Computed values

2H-BaMnO₃ (space group P6₃/mmc) | r2SCAN+U | volume: 13.7 Å³ per atom [measured: volume 13.54 Å³/atom (diffraction)]
Na3 Nb1 Se4(311) surface (space group Fdd2) | r2SCAN+rVV10 (remark: perhaps lowered by a distortion) | surface energy: 0.33 J/m²
Cr1 Rh1 Te2 (space group P3̄m1) | DFT-r2SCAN | volume: 21.5 Å³ per atom
Cs2 F4 Ga1 H2 N1 (space group P2₁) | DFT-HSE06 | formation energy: -1.99 eV per atom